DFT results

Mg8In3 (C2/m), (100) surface, 4.8 Å film; TM (remark: doubtful: it includes the strain energy of another functional's geometry); surface energy γ 0.93 J m⁻²
(100)-oriented Ta₆Nb₅ surface (C2/m), 5.9 Å film; PBEsol; work function 3.71 eV
(001)-oriented NbNiAs surface (Pnma), 14.4 Å film; r2SCAN+rVV10; surface energy γ 2.14 J m⁻²
CoCu₆Al (P4/mmm), V_Co⁰ center, 32-atom cell; HSE06; electronic density of states near the Fermi level (within about 0.4 eV) 0.255 states/eV per atom; spin polarization near E_F -1.15 %; maximum site-projected spin moment 2.008 μB
CsGaBiH (P3m1); r2SCAN; VRH shear modulus G 13.66 GPa; Hill-averaged Young's modulus 34.31 GPa; second-order elastic constant C11 54.84 GPa; second-order elastic constant C12 16.88 GPa; second-order elastic constant C13 11.95 GPa; second-order elastic constant C33 29.93 GPa
Sr₂Ru₃O₈ (C2/m); r2SCAN; atomic volume 13.8 Å3/atom
Hf3Zr2C2N3 (Cm); r2SCAN; electronic density of states near the Fermi level (within about 0.4 eV) 0.233 states/eV per atom
LiRhGa₂ (Fm3̄m), Li_Rh⁰ center, 64-atom cell; TM; electronic density of states near the Fermi level (within about 0.4 eV) 0.348 states/eV per atom
(010)-oriented BaV₂O₆ surface (P2₁/c), 5.3 Å film; PBEsol; IP 6.43 eV
(101)-oriented Ca₅Mg₄Al surface (P4/mmm), 7.6 Å film; r2SCAN; surface energy γ 0.76 J m⁻²
TaNb₆C₃N₄ (Cm), V_Nb⁰ center (site 4 of 6), 42-atom cell, from the pure elements; r2SCAN+SOC (remark: doubtful: it includes the strain energy of another functional's geometry); formation enthalpy 4.21 eV
(100)-oriented Fe₂PdNi surface (I4/mmm), 7.2 Å film; r2SCAN; magnetization M 1.83 μB/atom
(001)-oriented NiAu₂Zn₂ surface (C2/m), 15.9 Å film; SevenNet-l3i5 (machine-learned potential); surface energy γ 0.77 J m⁻²
Sr₃Ag₂Zn₂P₄ (P3̄m1), As_P center (3-fold site), 1 in 12; PBEsol; electronic density of states near the Fermi level (within about 0.4 eV) 0.126 states/eV per atom
ordered Ga₀.₂₅Al₀.₇₅Sb (P3m1), V_Sb⁰ center (site 1 of 4), 32-atom cell, from the pure elements; LDA (remark: doubtful: it includes the strain energy of another functional's geometry); formation enthalpy 3.47 eV
Zn4Se3Te (I-42m); Stillinger-Weber (force field); second-order elastic constant C44 38.90 GPa; Poisson's ratio (Voigt–Reuss–Hill average) 0.302; isotropic aggregate V_P 4.660 km s⁻¹; v_t (polycrystal) 2.482 km s⁻¹; θ_D from elastic constants 285.1 K
ScIn2N3 (P3m1), (11-20) surface, 5.2 Å film; TASK; IP 4.36 eV
(112̄0)-oriented ordered Ba₀.₅Sr₀.₅Te surface (R3̄m), 9.6 Å film; PBEsol; computed minimum direct band gap 1.728 eV
Ba4Sr4CuAg3Sb4 (P-43m); revPBE0; threshold energy for strong absorption (10 per micrometer) 1.464 eV; power reflection coefficient at 589 nm 78.15 %; n at 589 nm 1.006; 589 nm extinction coefficient 3.794; n at 193 nm 1.339; 193 nm extinction coefficient 2.029
(010)-oriented K₂Cd₃SnP₄ surface (Cm), 4.3 Å film; r2SCAN; surface energy γ 0.50 J m⁻²
(101̄0)-oriented Ca₂MgAg₃ surface (P3̄m1), 4.3 Å film; HSEsol; electronic density of states near the Fermi level (within about 0.2 eV) 0.367 states/eV per atom
KScSe2 (R-3m), (11-20) surface, 7.9 Å film; PBEsol; IP 4.64 eV
K₂SCl₆ (Fm3̄m); TPSS; computed energy gap 2.33 eV
RhCo (P4mm); PET-OMat-S (machine-learned potential) (remark: without LO-TO splitting); highest phonon wavenumber at q = 0 (without LO–TO splitting) 251 cm-1
(110)-oriented Sc₂IrAg surface (Fm3̄m), 4.6 Å film; HSE06; computed energy gap 0.00 eV
perovskite CaSnO₃; HSE06; atomic volume 12.3 Å3/atom; vs experiment: volume = 12.42 Å³/atom (diffraction)
(001)-oriented TiGe surface (Cmcm), 9.2 Å film; MACE-MPA-0 (machine-learned potential); surface energy γ 1.59 J m⁻²
ZrPd14In (P4/mmm), neutral Pd vacancy (site 1 of 5), 32-atom cell, from the pure elements; r2SCAN; formation enthalpy 1.55 eV
Mg2AgGaSe4 (I-42m); SevenNet-l3i5 (machine-learned potential); VRH shear modulus G 15.21 GPa; Hill-averaged Young's modulus 41.04 GPa; second-order elastic constant C11 61.63 GPa; second-order elastic constant C12 38.55 GPa; second-order elastic constant C13 39.13 GPa; second-order elastic constant C33 52.68 GPa
(100)-oriented Cs₂MoOCl₅ surface (I4mm), 10.7 Å film; HSE06; mean nearest-neighbour distance 2.503 Å; slab thickness between the outermost nuclei 10.62 Å; shortest nearest-neighbor distance 1.658 Å
Cs₂Rb₂RhO₄ (Cm); r2SCAN; maximum site-projected spin moment 1.629 μB; median energy of optical transitions 6.048 eV; excess enthalpy over a mechanical mixture of C2/m Cs₄RhO₄ and C2/m Rb₄RhO₄ 8.800 meV atom⁻¹
Cs₂IrClBr₅ (I4mm); PBEsol; atomic volume 32.0 Å3/atom